First-principles data

At the HSE06 level, tetragonal ZnBeSe2 (zinc beryllium selenide) (I-42d, no. 122) shows a calculated minimum direct band gap of 3.61 eV.

At the r²SCANh level, tetragonal Ga2TeSe2 (I4_1md, no. 109) shows a calculated minimum direct band gap of 2.76 eV, a calculated energy gap including spin-orbit interaction of 2.51 eV, a density of 4.87 g/cm³ and a formation energy ΔE_cp relative to the most competing phases of -19 meV/atom.

At the HSE06 level, orthorhombic perovskite potassium metaniobate shows a calculated minimum direct band gap of 4.24 eV.

According to HSE06, rhombohedral Ho6TaO12 (holmium tantalum oxide) (R-3, no. 148) (remark: 4f levels left out) has a calculated minimum direct band gap of 1.68 eV.

At the HSE06 level, trigonal Na2TeO3 (sodium tellurate(IV)) (P-3, no. 147) shows a calculated minimum direct band gap of 4.76 eV, a calculated energy gap including spin-orbit interaction of 4.57 eV, a density of 3.98 g/cm³ and a formation energy ΔE_cp relative to the most competing phases of 46 meV/atom.

In experiments on P2Te2O9 (Cc), the band gap is 4.3 eV. According to HSE06, monoclinic P2Te2O9 (Cc, no. 9) has a calculated minimum direct band gap of 5.07 eV, a calculated energy gap including spin-orbit interaction of 4.91 eV, a density of 4.40 g/cm³ and a formation energy ΔE_cp relative to the most competing phases of -14 meV/atom.

At the HSE06 level, tetragonal AgCd2GaO4 (silver cadmium gallium oxide) (I-4, no. 82) shows a calculated minimum direct band gap of 1.13 eV, a calculated energy gap including spin-orbit interaction of 1.08 eV, a density of 6.46 g/cm³ and a formation energy ΔE_cp relative to the most competing phases of 51 meV/atom.

According to r²SCANh, tetragonal ordered Mg0.5Hg0.5SiP2 (I-4, no. 82) has a calculated minimum direct band gap of 2.29 eV, a calculated energy gap including spin-orbit interaction of 2.26 eV, a density of 4.03 g/cm³ and a formation energy ΔE_cp relative to the most competing phases of -5 meV/atom.